SnSi5 [P21/m] was studied in DFT-r2SCAN, where its mean atomic volume equals 22.2 Å³ per atom.

MnP-type iridium monosilicide [Pnma, No. 62] was studied in DFT-PBE, where its mean atomic volume equals 14.4 Å³ per atom. Experiment gives IrSi (Pnma) a volume of 13.99 Å³/atom (diffraction).

Within DFT-PBEsol, Cd2SSe [R-3m, No. 166] is found to have a mean atomic volume of 21.0 Å³ per atom.

Within DFT-PBEsol, Ga3PAsSb [P3m1, No. 156] is found to have a mean atomic volume of 23.7 Å³ per atom.

Ti2CN [C2/m, No. 12] was studied in SevenNet-l3i5 (machine-learned potential), where its mean atomic volume equals 9.9 Å³ per atom.

Within MACE-MPA-0+D3(BJ) (machine-learned potential), In2Hf2O7 [C2/m, No. 12] is found to have a mean atomic volume of 15.3 Å³ per atom.

Within DFT-PBEsol, CrGe2SeS2 [Immm, No. 71] is found to have a mean atomic volume of 18.5 Å³ per atom.

SiGe5C6 [P31m] was studied in DFT-PBEsol, where its mean atomic volume equals 12.0 Å³ per atom.

Within vdW-DF-cx, CaCu5 [P6/mmm, No. 191] is found to have a mean atomic volume of 14.7 Å³ per atom.

Mg3Au [P63/mmc, No. 194] was studied in PET-MAD-S 1.6 (machine-learned potential), where its mean atomic volume equals 19.9 Å³ per atom. In experiments on it, the volume is 19.72 Å³/atom (diffraction).

Si4GeC3 [P-43m, No. 215] was studied in DFT-PBEsol, where its mean atomic volume equals 12.6 Å³ per atom.

In2Al2As3Sb [Amm2, No. 38] was studied in DFT-r2SCAN, where its mean atomic volume equals 27.1 Å³ per atom.

GaAlSb2 [P-4m2, No. 115] was studied in DFT-PBE, where its mean atomic volume equals 30.0 Å³ per atom.

Mg3CdF8 [P2/m, No. 10] was studied in DFT-r2SCAN, where its mean atomic volume equals 11.8 Å³ per atom.

MnNiP [Pnma, No. 62] was studied in PET-OMat-S (machine-learned potential), where its mean atomic volume equals 11.3 Å³ per atom.

Within DFT-PBE, Y3TiO6 [R3, No. 146] is found to have a mean atomic volume of 13.5 Å³ per atom.

Within PET-OMAD-S+D3(BJ) (machine-learned potential), SiGe3S4Se4 [P1, No. 1] is found to have a mean atomic volume of 22.6 Å³ per atom.

Within PET-OMAD-S (machine-learned potential), orthorhombic Sr2Si [Pnma] is found to have a mean atomic volume of 31.9 Å³ per atom. As measured, Sr2Si (Pnma) has a volume of 33.35 Å³/atom (diffraction).

Within DFT-PBEsol, SrGa4 [I4/mmm, No. 139] is found to have a mean atomic volume of 20.9 Å³ per atom. Experimentally, it has a volume of 21.19 Å³/atom (diffraction).

anti-ThCr2Si2-type La2BiO2 was studied in SevenNet-0 (machine-learned potential), where its mean atomic volume equals 24.0 Å³ per atom.

Within PBE+D3(BJ), Ta4SeS [P4mm, No. 99] is found to have a mean atomic volume of 17.2 Å³ per atom.

Within PET-MAD-S 1.6 (machine-learned potential), Ag9Ga2Sn [P-3m1] is found to have a mean atomic volume of 17.7 Å³ per atom.

NiRuAl2 [P4/mmm, No. 123] was studied in DFT-PBEsol, where its mean atomic volume equals 12.5 Å³ per atom.

KYCdN2 [P-4m2, No. 115] was studied in DFT-r2SCAN, where its mean atomic volume equals 22.4 Å³ per atom.